| crystal | space group | system | expt. | theory | remark | result |
|---|---|---|---|---|---|---|
| anti-NiAs-type NbN | - | (11-20) surface plane, 8.9 Å film | - | PBEsol | doubtful: it includes the strain energy of another functional's geometry | surface energy 2.84 J/m² |
| ordered W0.75Mo0.25Si2 | No. 47 | In_Si (next to 5 Si and 5 W), 1 in 16 | - | r2SCAN | doubtful: it includes the strain energy of another functional's geometry | ΔE_sub 2.49 eV |
| rock-salt TiC | Fm-3m | Zr substituting for Ti, 1 in 16 | - | PBE | - | electronic density of states near the Fermi level (within about 0.4 eV) 0.159 states/eV per atom |
| Ni4Mn3Al | No. 229 | Mn_Ni^{0}, 32-atom cell | - | PBEsol | doubtful | mean radial shift ⟨Δr⟩ of the defect's first neighbours (negative if inward) 0.004 Å; max. displacement of host atoms 0.054 Å |
| Mg3SnSi2N6 | P31m | - | - | PBE | - | conduction-band effective mass 0.21 m₀ |
| ScPdSb | Imm2 | under +0.75% of biaxial strain in the (110) plane (on the ordered crystal's own axes) | unstrained ScPdSb (F-43m): band gap = 0.23 eV | HSEsol | - | calculated largest gap near EF 0.430 eV; calculated highest occupied to lowest unoccupied eigenvalue gap 0.430 eV |
| Bi2O2Te | - | (101) film, about 8 Å thick (on the ordered crystal's own axes), with As for the outermost Bi | - | r²SCAN+D3(BJ) | - | E_vac − E_VBM 5.54 eV |
| CrPS4 | No. 12 | isolated sheet, 1 layer | - | LDA | - | E_vac − E_VBM 5.77 eV |
| CoNi3Si4 | No. 6 | Al_Ni (site 2 of 3), under +2% of biaxial strain in the (100) plane (on the ordered crystal's own axes), 16.7% Al | - | PBEsol | - | cell parameter a 5.149 Å; b 3.304 Å; lattice parameter c 5.738 Å; ⟨dNN⟩ (dopant site, 10-fold coordination) 2.567 Å; per-atom volume change ΔV/V0 2.139 % |
| Cs3P2BrCl8 | No. 12 | - | - | PBEsol | - | formation energy -1.30 eV atom⁻¹ |
| Si2CO2 | - | Ga_Si in a sheet, 1 in 8 | - | PBE | doubtful | E_vac − EF 6.87 eV |
| AuAg6 | No. 148 | - | - | EAM (force field) | - | bulk modulus B 105 GPa |